PBEsol run on rock-salt barium monotelluride (space group Fm-3m, No. 225) finished: incompressibility = 32 GPa [observed: bulk modulus = 30.5 GPa (rock-salt)]
PBEsol run on zinc-blende SiSn finished: calculated energy gap = 0.5 eV
LAK run on 4H-SiC (space group P63mc) finished: calculated energy gap = 3.1 eV [observed: band gap = 3.3 eV (4H)]
r²SCAN run on CuPt-ordered Ga2AsSb (space group R3m, No. 160), with the lattice vectors of Al2AsSb (remark: doubtful) finished: density of states within about 0.2 eV of the Fermi energy = 0.011 states/eV per atom
MACE-MPA-0 (machine-learned potential) run on Ni6PSn2 (space group P-62m, No. 189) finished: G_H = 25.91 GPa, Young's modulus (Voigt–Reuss–Hill average) = 73.18 GPa, elastic tensor component C11 = 188.6 GPa, elastic tensor component C12 = 144.7 GPa, elastic tensor component C13 = 121.3 GPa, elastic tensor component C33 = 139.7 GPa
HSE06@PBE run on In2GaAlP4 (space group Cm, No. 8) finished: calculated lowest direct band-gap energy E_dir = 2.005 eV
SevenNet-0+D3(BJ) (machine-learned potential) run on YScGaN3 (space group P3m1, No. 156) (remark: without LO-TO splitting) finished: maximum zone-center phonon frequency (no LO-TO splitting) = 613 1/cm
revPBE run on Rh2AuAg (space group P2/m) finished: V/N = 16 Å3/atom
PBE run on Tb3Fe2Pd2Pb4 (space group Immm, No. 71) (remark: 4f levels left out) finished: calculated E_CBM − E_VBM over the mesh k-points only (may exceed the true E_g, taken as 0 if below 0.1 eV) = 0.00 eV
vdW-DF2 run on monoclinic barium bismuth oxide (space group C2/m, No. 12) finished: V/N = 18 Å3/atom [observed: volume = 16.51 Å³/atom (diffraction)]
PET-OMat-S (machine-learned potential) run on NiAgIn2 (space group C2/m, No. 12) finished: incompressibility = 76 GPa
PBE run on elemental tin (space group Fm-3m, No. 225) finished: crystal density = 7.042 g/cm3, mean nearest-neighbour distance = 3.408 angstrom, length of lattice vector a = 4.820 angstrom, shortest distance between tin and a neighbouring atom = 3.408 angstrom [observed: Sn (white tin, I41/amd): density = 7.28 g/cm³ (293 K)]